In experiments on unstrained ZnTe (P63mc), the volume is 27.59 Å³/atom (diffraction). N12 gives wurtzite ZnTe (-1.6% biaxial strain in the (10-10) plane) an atomic volume of 27.7 Å³/atom.
SOGGA predicts that cubic MnMoVGe in F4̄3m, cubic (remark: not the ground state) has an atomic volume of 13.0 Å³/atom.